PBE gives Ta<sub>2</sub>SiC (P4/mmm, no. 123) a theoretical density of 11.79 g/cm^3, an average nearest-neighbour interatomic distance of 2.415 Å, an average nearest-neighbor distance around C (CN = 6) of 2.419 Å and an average nearest-neighbor distance around Si (CN = 6) of 2.419 Å.

PBEsol gives gahnite (Al<sub>2</sub>ZnO<sub>4</sub>) a theoretical density of 4.586 g/cm^3, an average nearest-neighbour interatomic distance of 1.923 Å, a lattice constant a of 8.098 Å and an average nearest-neighbor distance around Zn (CN = 4) of 1.949 Å. Experimentally, it has a density of 4.62 g/cm³ (gahnite, 298 K, specific gravity) and a = 8.1 Å (H1_1 (spinel type), diffraction).

r2SCAN predicts that Sn<sub>2</sub>Tl<sub>3</sub>CsCl<sub>12</sub> (P-4m2, no. 115) has a theoretical density of 4.495 g/cm^3, an average nearest-neighbour interatomic distance of 2.695 Å, a lattice constant a of 7.171 Å, a unit-cell edge length c of 10.12 Å, an average nearest-neighbor distance around Tl (CN = 12) of 3.573 Å and an average nearest-neighbor distance around Cs (CN = 12) of 3.620 Å.

r2SCAN gives BiLiO<sub>3</sub> (R-3, no. 148) a theoretical density of 7.050 g/cm^3, an average nearest-neighbour interatomic distance of 2.089 Å, a lattice constant a of 5.457 Å, a unit-cell edge length c of 14.46 Å and an average nearest-neighbor distance around Li (CN = 6) of 2.249 Å.

PBE+D3(BJ) predicts that Mo<sub>3</sub>WTe<sub>7</sub>S (Pm, no. 6) has a theoretical density of 8.204 g/cm^3, an average nearest-neighbour interatomic distance of 2.675 Å, a lattice constant a of 6.197 Å, a lattice parameter b of 3.421 Å, a unit-cell edge length c of 13.35 Å and a lattice angle β of the conventional cell of 92.12 deg.

PBEsol predicts that Na2Li2Ta3NbO12 (R3) has a theoretical density of 6.511 g/cm^3, an average nearest-neighbour interatomic distance of 1.983 Å, a lattice constant a of 5.340 Å, a unit-cell edge length c of 27.50 Å, an average nearest-neighbor distance around Ta (CN = 6) of 1.990 Å and an average nearest-neighbor distance around Nb (CN = 6) of 1.988 Å.

PBE predicts that Rh2CdPb2Ge (Fmm2) has a theoretical density of 10.74 g/cm^3, an average nearest-neighbour interatomic distance of 2.769 Å, a lattice constant a of 5.809 Å, a lattice parameter b of 8.899 Å, a unit-cell edge length c of 9.632 Å and an average nearest-neighbor distance around Pb (CN = 15) of 3.310 Å.

PBE gives WO2 (P21/c) a theoretical density of 11.65 g/cm^3, an average nearest-neighbour interatomic distance of 2.044 Å, a lattice constant a of 4.854 Å, a lattice parameter b of 4.566 Å, a unit-cell edge length c of 5.761 Å and a lattice angle β of the conventional cell of 105.5 deg. As measured, WO2 (P21/c) has a density of 10.82 g/cm³ (MoO2 type, monoclinic, X-ray) and a = 5.575, b = 4.9, c = 5.663 Å (polycrystal, powder X-ray diffraction, on the paper's own axes).

PBEsol gives GaAl<sub>2</sub>InO<sub>6</sub> (Cm, no. 8) a theoretical density of 5.072 g/cm^3, an average nearest-neighbour interatomic distance of 1.828 Å, a lattice constant a of 12.45 Å, a lattice parameter b of 3.086 Å, a unit-cell edge length c of 5.843 Å and a lattice angle β of the conventional cell of 102.6 deg.

PBEsol predicts that Bi<sub>2</sub>O<sub>2</sub>Te (Fmmm, no. 69) has a theoretical density of 9.647 g/cm^3, an average nearest-neighbour interatomic distance of 2.548 Å and an average nearest-neighbor distance around Te (CN = 20) of 3.647 Å.

PBEsol gives Ti<sub>2</sub>NbHfSr<sub>2</sub>Ba<sub>2</sub>O<sub>12</sub> (P-4m2, no. 115) a theoretical density of 6.461 g/cm^3, an average nearest-neighbour interatomic distance of 2.137 Å, a lattice constant a of 5.685 Å, a unit-cell edge length c of 8.023 Å, an average nearest-neighbor distance around Hf (CN = 6) of 2.053 Å and an average nearest-neighbor distance around Nb (CN = 6) of 1.986 Å.

PBE predicts that SnGe<sub>2</sub>CSi<sub>8</sub> (Cm, no. 8) has a theoretical density of 3.461 g/cm^3, an average nearest-neighbour interatomic distance of 2.251 Å, a lattice constant a of 19.89 Å, a lattice parameter b of 3.797 Å, a unit-cell edge length c of 6.359 Å and a lattice angle β of the conventional cell of 90.30 deg.

r2SCAN gives Zn<sub>3</sub>LiAg<sub>4</sub> (Im-3m, no. 229) a theoretical density of 8.565 g/cm^3, an average nearest-neighbour interatomic distance of 2.713 Å, a lattice constant a of 6.266 Å, an average nearest-neighbor distance around Zn (CN = 8) of 2.713 Å and an average nearest-neighbor distance around Li (CN = 8) of 2.713 Å.

r2SCAN predicts that Pd<sub>2</sub>La<sub>3</sub> (R-3, no. 148) has a theoretical density of 7.427 g/cm^3, an average nearest-neighbour interatomic distance of 3.008 Å, a lattice constant a of 9.178 Å, a unit-cell edge length c of 17.36 Å and an average nearest-neighbor distance around Pd (CN = 9) of 3.152 Å.

PBEsol gives Al<sub>2</sub>GaInAsSb<sub>3</sub> (Pm, no. 6) a theoretical density of 4.924 g/cm^3, an average nearest-neighbour interatomic distance of 2.589 Å, a lattice constant a of 7.083 Å, a lattice parameter b of 4.314 Å, a unit-cell edge length c of 7.491 Å and a lattice angle β of the conventional cell of 90.01 deg.

PBEsol gives Sn<sub>2</sub>ZrGeSi<sub>2</sub>N<sub>8</sub> (Pm, no. 6) a theoretical density of 4.988 g/cm^3, an average nearest-neighbour interatomic distance of 1.847 Å, a lattice constant a of 8.140 Å, a lattice parameter b of 3.175 Å, a unit-cell edge length c of 8.344 Å and a lattice angle β of the conventional cell of 118.5 deg.

PBEsol predicts that Rb2SnI6 (Fm-3m) has a theoretical density of 4.644 g/cm^3, an average nearest-neighbour interatomic distance of 3.129 Å, a lattice constant a of 11.46 Å and an average nearest-neighbor distance around Rb (CN = 12) of 4.050 Å. Experiment gives it a = 11.6 Å (K2PtCl6 type).

PBE gives HgCd<sub>3</sub>Se<sub>3</sub>S (Pm, no. 6) a theoretical density of 5.792 g/cm^3, an average nearest-neighbour interatomic distance of 2.627 Å, a lattice constant a of 7.088 Å, a lattice parameter b of 4.341 Å, a unit-cell edge length c of 7.517 Å and a lattice angle β of the conventional cell of 90.03 deg.

r2SCAN predicts that HgMg<sub>5</sub>Cd<sub>6</sub>S<sub>6</sub>Te<sub>6</sub> (P31m, no. 157) has a theoretical density of 4.609 g/cm^3, an average nearest-neighbour interatomic distance of 2.626 Å, a lattice constant a of 7.552 Å, a unit-cell edge length c of 14.26 Å, an average nearest-neighbor distance around Hg (CN = 4) of 2.735 Å and an average nearest-neighbor distance around Mg (CN = 4) of 2.692 Å.

PBEsol predicts that Si4GeC3 (P-43m) has a theoretical density of 3.641 g/cm^3, an average nearest-neighbour interatomic distance of 1.991 Å, a lattice constant a of 4.654 Å, an average nearest-neighbor distance around Ge (CN = 4) of 2.204 Å and an average nearest-neighbor distance around C (CN = 4) of 1.960 Å.

PBEsol predicts that SmScCo4 (No. 216) (remark: doubtful) has a theoretical density of 8.555 g/cm^3, an average nearest-neighbour interatomic distance of 2.589 Å, a lattice constant a of 6.943 Å and an average nearest-neighbor distance around Co (CN = 6) of 2.455 Å.

PBEsol predicts that Zr<sub>2</sub>CN (P4/mmm, no. 123) has a theoretical density of 7.061 g/cm^3, an average nearest-neighbour interatomic distance of 2.303 Å, an average nearest-neighbor distance around N (CN = 6) of 2.306 Å and an average nearest-neighbor distance around C (CN = 6) of 2.306 Å.

PBEsol gives HgMg<sub>5</sub>SSe<sub>5</sub> (Cm, no. 8) a theoretical density of 3.994 g/cm^3, an average nearest-neighbour interatomic distance of 2.540 Å, a lattice constant a of 15.40 Å, a lattice parameter b of 4.212 Å, a unit-cell edge length c of 9.938 Å and a lattice angle β of the conventional cell of 104.9 deg.

PBE+D3(BJ) predicts that Nb2W2S6TeSe (Pm) has a theoretical density of 6.881 g/cm^3, an average nearest-neighbour interatomic distance of 2.453 Å, a lattice constant a of 5.689 Å, a lattice parameter b of 3.290 Å, a unit-cell edge length c of 12.28 Å and a lattice angle β of the conventional cell of 90.11 deg.